| formula | space group | case | theory | remark | result | lab value |
|---|---|---|---|---|---|---|
| tetragonal CdZr | P4/nmm, no. 129 | (110) face, 8.7 Å thick film | HISS | - | density of states within about 0.2 eV of the Fermi level 0.588 states/eV per atom | - |
| germanium monosulfide (GeS) | - | Cu-for-Ge substitution in a sheet, 1/16 substitution | HSE06 hybrid DFT | - | computed widest gap near the Fermi level 2.353 eV; computed gap between filled and empty levels 0.739 eV; net spin moment of the cell 1 μB; largest spin moment on one atom 0.391 μB | - |
| hexagonal NiHf$_{2}$AsP | P6$_{3}$/mmc, no. 194 | - | HSE06 hybrid DFT | - | density of states within about 0.4 eV of the Fermi level 0.175 states/eV per atom | - |
| tetragonal SnAg$_{2}$LaGe | I4mm, no. 107 | (100) face, 6.6 Å thick film | r2SCAN meta-GGA | - | surface energy 1.12 J/m2 | - |
| monoclinic Zn$_{6}$Cu$_{2}$Mn | C2/m, no. 12 | (010) face, 7.6 Å thick film | DFT (PBEsol) | not the ground state | surface energy 1.41 J/m2 | - |
| tetragonal NbTa$_{2}$TiC$_{4}$ | P4/mmm, no. 123 | neutral Ti antisite on the Ta site, 32 atoms per supercell | HSE12 | - | density of states within about 0.4 eV of the Fermi level 0.239 states/eV per atom | - |
| RuCuO4 | - | (010) film, about 9 Å thick ({100} on the underlying tetragonal axes), with Se for the outermost O | DFT (PBEsol) | - | mean distance to the nearest neighbour 1.880 Å; height between the outermost atoms 9.809 Å; distance from a replaced site to the nearest atom of the rest of the film 2.319 Å | - |
| Ti3Au5 | P4/mmm | (110) surface, 12.0 Å film | GAM | doubtful: it includes the strain energy of another functional's geometry | surface energy 1.12 J/m2 | - |
| tetragonal IrCs$_{2}$FCl$_{5}$ | I4mm, no. 107 | (100) face, 10.7 Å thick film | DFT (PBEsol) | - | magnetic moment 0.11 μB/atom | - |
| monoclinic Al$_{15}$AgNi$_{2}$Ti$_{3}$ | Cm, no. 8 | - | r2SCAN meta-GGA | - | mean distance from Ni to its 6 nearest neighbours 2.515 Å; mean distance from Ag to its 6 nearest neighbours 2.611 Å | - |
| tetragonal Ni$_{2}$Pt$_{3}$Co$_{2}$Fe | P4mm, no. 99 | (110) face, 9.4 Å thick film | r2SCAN meta-GGA | - | surface energy 2.19 J/m2 | - |
| orthorhombic MoNb$_{2}$Ta$_{4}$ | Cmmm, no. 65 | - | r2SCAN+SOC | - | density of states within about 0.4 eV of the Fermi level 0.886 states/eV per atom; energy of mixing from Ta4Nb3 and Ta4Mo3 in the P6/mmm structure -6.923 meV/atom | - |
| beta-gallium telluride | - | Ir-for-Te substitution, 1/16 substitution | r2SCAN meta-GGA | - | computed widest gap near the Fermi level 0.616 eV; computed gap between filled and empty levels 0.000 eV | GaTe (P63/mmc): smallest direct gap 1.45 eV (film, optical transmission) |
| tetragonal magnesium orthotitanate (Mg$_{2}$TiO$_{4}$) | P4$_{1}$22, no. 91 | - | PBEsol+DMFT | - | largest lasting moment of a d shell in the paramagnet 0.000 μB; largest instantaneous moment of a d shell 1.158 μB | - |
| orthorhombic CsPSSe$_{2}$ | Immm, no. 71 | (110) face, 11.4 Å thick film | DFT-LDA | - | computed band gap 1.46 eV | - |
| cubic SnFeRuZr | F$\bar{4}$3m, no. 216 | - | MACE-MPA-0 (machine-learned potential) | - | volume 16.2 Å³/atom | - |
| HfZrSbAs | P-3m1 | - | PET-MAD-S 1.6 (machine-learned potential) | without LO-TO splitting | highest zone-center phonon 268 cm-1 | - |
| NiNbO4 | C2/m | - | MACE-MPA-0 (machine-learned potential) | - | volume 12.7 Å³/atom | - |
| Al$_{2}$Hf$_{3}$ | - | (100)-cut slab, film thickness ~11 Å | HSE06 hybrid DFT | - | density of states within about 0.2 eV of the Fermi level 0.751 states/eV per atom | - |
| TiVZn4 | P4/mmm | - | MACE-MPA-0 (machine-learned potential) | - | lowest optical phonon at the zone centre (negative if imaginary) 85.42 cm⁻¹ | - |
| Pt5Pd3 | P4/mmm | (110) surface, 5.9 Å film | DFT (PBEsol) | - | surface energy 2.17 J/m2 | - |
| hexagonal NiRh$_{3}$Ru$_{4}$ | P$\bar{6}$m2, no. 187 | Fe-for-Rh substitution (next to 6 Rh and 6 Ru), dopant: Fe, 8.33% | DFT (PBEsol) | doubtful | net spin moment of the cell 1.187 μB | - |
| tetragonal Pt$_{2}$LaMg$_{2}$ | I4/mmm, no. 139 | (100) face, 10.2 Å thick film | HSE06 hybrid DFT | doubtful: it includes the strain energy of another functional's geometry | surface energy 1.07 J/m2 | - |
| M-yttrium niobate | - | Au-for-Nb substitution, 1/8 substitution | r2SCAN meta-GGA | - | lattice constant a 6.979 Å; lattice constant b 10.95 Å; lattice constant c 5.075 Å; mean distance from the doped site to its 4 nearest neighbours 1.987 Å; change in volume per atom 0.018 % | - |